First-principles data

DFT-HSE06 predicts that Ra2Ba2O(O2)3 (P4/nmm) has a calculated E_g (direct) of 3.42 eV.
DFT-HSE06 gives ordered Sr0.5Ca0.5Te0.5Se0.5 (P6_3mc) a calculated E_g (direct) of 3.22 eV and a calculated energy gap including spin-orbit interaction of 2.13 eV.
DFT-HSE06 predicts that NaNbTe2 (P6_3/mmc) has a calculated E_g (direct) of 1.18 eV and a calculated energy gap including spin-orbit interaction of 0.77 eV.
DFT-HSE06 predicts that ThAl4C4 (I4) has a calculated E_g (direct) of 0.90 eV and a calculated energy gap including spin-orbit interaction of 0.40 eV.
DFT-r2SCAN gives KNaSrTaO4F (P21/c) a calculated E_g (direct) of 4.65 eV.
DFT-HSE06 predicts that ZnCr(BO3)2 (R-3) has a calculated E_g (direct) of 2.25 eV.
DFT-HSE06 gives perovskite GdTiO3 a calculated E_g (direct) of 2.00 eV.
DFT-HSE06 gives BaLaMgFeO5 (P4mm) a calculated E_g (direct) of 3.83 eV, a ρ_calc of 5.92 g/cm3 and an energy relative to the most stable decomposition products of 34 meV per atom.
DFT-HSE06 predicts that InNbO3 (R3m) has a calculated E_g (direct) of 1.36 eV.
In the lab, Ba3Cu2Sc2O5Se2 (I4/mmm) shows a band gap of 3.09 eV (powder, diffuse reflectance). DFT-HSE06 predicts that Ba3Cu2Sc2O5Se2 (I4/mmm) has a calculated E_g (direct) of 2.80 eV and a calculated energy gap including spin-orbit interaction of 2.71 eV.
DFT-HSE06 predicts that MgCdGe2N4 (Pc) has a calculated E_g (direct) of 3.25 eV and a calculated energy gap including spin-orbit interaction of 3.01 eV.
DFT-HSE06 gives ordered CaMgSe0.5S1.5 (P2/c) a calculated E_g (direct) of 3.60 eV and a calculated energy gap including spin-orbit interaction of 3.50 eV.
DFT-HSE06 predicts that Al6CrO12 (R-3) has a calculated E_g (direct) of 2.14 eV.
DFT-HSE06 gives Mg3ScN3 (R-3) a calculated E_g (direct) of 3.21 eV.
DFT-HSE06 gives BaSnN2 (P4/nmm) a calculated E_g (direct) of 1.13 eV, a calculated energy gap including spin-orbit interaction of 1.01 eV, a ρ_calc of 6.67 g/cm3 and an energy relative to the most stable decomposition products of 240 meV per atom.
DFT-HSE06 gives Li2HfSe3 (C2/m) a calculated E_g (direct) of 2.10 eV and a calculated energy gap including spin-orbit interaction of 1.85 eV.
DFT-HSE06 predicts that Cd(NH3)F2 (R3m) has a calculated E_g (direct) of 5.08 eV.
DFT-HSE06 gives PbNiO2 (Imma) a calculated E_g (direct) of 1.70 eV.
Experimentally, CaO (NaCl type, Fm-3m) has a smallest direct gap of 6.88 eV (single crystal, 2 K, direct gap at X point). DFT-HSE06 gives CaO (P4/mmm) a calculated E_g (direct) of 4.16 eV.
DFT-HSE06 gives Be3SeS2 (Pmn2_1) a calculated E_g (direct) of 3.03 eV, a calculated energy gap including spin-orbit interaction of 2.98 eV, a ρ_calc of 3.10 g/cm3 and an energy relative to the most stable decomposition products of 15 meV per atom.
r2SCANh predicts that Fe2W2MoO12 (Pbcn) has a calculated E_g (direct) of 3.57 eV, a ρ_calc of 4.53 g/cm3 and an energy relative to the most stable decomposition products of 18 meV per atom.
DFT-HSE06 gives KTiO2(OH)·H2O (P1) a calculated E_g (direct) of 5.63 eV, a ρ_calc of 2.26 g/cm3 and an energy relative to the most stable decomposition products of 27 meV per atom.
DFT-HSE06 predicts that Sr2MgFeSi4O12 (I4) has a calculated E_g (direct) of 4.48 eV.
DFT-r2SCAN predicts that KYZrO4 (P-42_1m) has a calculated E_g (direct) of 4.08 eV.
DFT-HSE06 gives Zn3BeO4 (I-42m) a calculated E_g (direct) of 3.39 eV.
DFT-HSE06 predicts that CsCdAl2P3 (Ama2) has a calculated E_g (direct) of 1.46 eV and a calculated energy gap including spin-orbit interaction of 1.36 eV.
DFT-HSE06 gives Y4As2Se3 (P-3m1) a calculated E_g (direct) of 1.96 eV and a calculated energy gap including spin-orbit interaction of 1.03 eV.
DFT-HSE06 predicts that GeSb2Se4 (R3m) has a calculated E_g (direct) of 0.32 eV and a calculated energy gap including spin-orbit interaction of 0.11 eV.
When AgInO2 (R-3m) is measured, the smallest direct gap is 3.0 eV (3-layer polytype, powder, diffuse reflectance). DFT-HSE06 gives 3R-AgInO2 a calculated E_g (direct) of 2.54 eV, a ρ_calc of 7.14 g/cm3 and an energy relative to the most stable decomposition products of -30 meV per atom.
DFT-HSE06 predicts that Mg2RhTiTaO8 (C2) has a calculated E_g (direct) of 3.42 eV, a ρ_calc of 5.75 g/cm3 and an energy relative to the most stable decomposition products of 54 meV per atom.
Experiment gives OsP4 (h, triclinic, P-1) a band gap of 0.6 eV (powder, 450 to 500 K, thermal gap, twice the resistivity activation energy, resistivity vs temperature). DFT-HSE06 gives α-OsP4 a calculated E_g (direct) of 1.72 eV.
DFT-HSE06 predicts that AgBeAlTe3 (C222_1) has a calculated E_g (direct) of 2.46 eV.